Cs2TiN2 (No. 72) (start: r²SCAN) was studied in G₀W₀@r2SCAN, where its smallest direct quasiparticle gap from G0W0 on top of r2SCAN equals 2.40 eV and its lowest direct bandgap relative to the fundamental bandgap (one-shot GW from r2SCAN) equals 0.23 eV.

gamma-zinc chloride was studied in r2SCAN+D4, where its cell volume per atom equals 24.0 A^3/atom. In the lab, ZnCl2 (P21/c) shows a volume of 25.10 Å³/atom (diffraction).

Within r2SCAN, rock-salt titanium carbide is found to have a photon-energy span of the hyperbolic band of 0.00 eV, a C* of 2, a L* of 74, an a* (redness/greenness) of 2, a yellowness (b*) of -1 and a smallest principal value of ħω_p of 3.82 eV.

Within PBEsol, LiYCu4 (No. 216) is found to have a magnetic moment of 0.00 μB per atom.

PtTeSe (P-3m1) was studied in r2SCAN, where its bulk resistivity at room temperature equals 110.1 μΩ cm.

CsAu (cesium auride) (No. 63) was studied in r2SCAN+rVV10, where its formation enthalpy equals -0.32 eV atom⁻¹.

KSnBiAs2 (R3m) was studied in r2SCAN+rVV10, where its cell volume per atom equals 29.6 A^3/atom.

Within r2SCAN+D4, LiOH (P4/nmm) is found to have a D_calc of 1.54 g/cm3 and a decomposition energy ΔE_d (compound minus competing phases) of -72 meV per atom. Experimentally, LiOH (P4/nmm) has a density of 1.46 g/cm³ (293 K).

Ti3AlB4 (No. 187) was studied in r2SCAN, where its magnetic moment equals 0.00 μB per atom.

BiPO4 (bismuth phosphate) (No. 141) was studied in HSE06, where its calculated band gap E_g equals 5.89 eV. When BiPO4 (P21/c) is measured, the band gap is 3.87 eV (powder, diffuse reflectance).

Within r2SCAN+rVV10, MoAs2Te2 (No. 156) is found to have a magnetic moment of 0.00 μB per atom.

Within HSE06, BaAl2Si2O8 (C2/c) is found to have a calculated band gap E_g of 6.64 eV.

Ba(BF4)2 (C2/m) was studied in r2SCAN+rVV10, where its low-frequency dielectric constant equals 6.3.

Within r2SCAN+rVV10, cubic Ca3PCl3 is found to have a highest hole effective mass in any crystal direction of 0.61 m_0, an energy separation between the highest and second-highest valence bands at the VBM k-point of 0.00 eV, a minimum energy separation to the next conduction band for states near the CBM of 0.00 eV, a minimum VB1–VB2 splitting over states near the VBM of 0.00 eV and a limited conduction-band density-of-states mass of 1.31 m_0.

OsAsP (No. 31) was studied in r2SCAN+rVV10, where its D_calc equals 10.39 g/cm3, its decomposition energy ΔE_d (compound minus competing phases) equals 3 meV per atom and its cohesive energy (E_coh) equals 5.52 eV atom⁻¹.

Within r2SCAN, RuOsBeO (No. 156) is found to have a formation enthalpy of -1.40 eV atom⁻¹.

KIrS2 (No. 166) (temperature: 300) was studied in r2SCAN, where its relative weight of four-phonon processes in the scattering of heat-conducting phonons at room temperature (r2SCAN Boltzmann transport) equals 18 % and its phonon mean free path at 50% cumulative lattice thermal conductivity at room temperature (BTE, r2SCAN) equals 61.5 nm.

Mg6RhGe2H6 (No. 164) was studied in r2SCAN, where its r2SCAN resistivity of a square wire of width 8 nm at room temperature equals 72.5 μΩ cm.

ZrNF (zirconium nitride fluoride) (No. 14) was studied in HSE06, where its low-frequency dielectric constant equals 21.5.

Within r2SCAN+rVV10, LiClF2 (R-3m) is found to have a cell volume per atom of 13.2 A^3/atom.

Hf3MoTc2Ge3 (No. 38) was studied in anisotropic Eliashberg theory in r2SCAN, where its anisotropic Eliashberg T_c (r2SCAN) equals 0.8 K.

Within r2SCAN+rVV10, CsScW2O8 (P-3m1) is found to have a formation enthalpy of -2.71 eV atom⁻¹.

LaYb3Pd4 (No. 229) was studied in r2SCAN, where its cell volume per atom equals 21.8 A^3/atom.

Within r2SCAN, KLu(CO3)2 (No. 166) is found to have a cell volume per atom of 13.7 A^3/atom.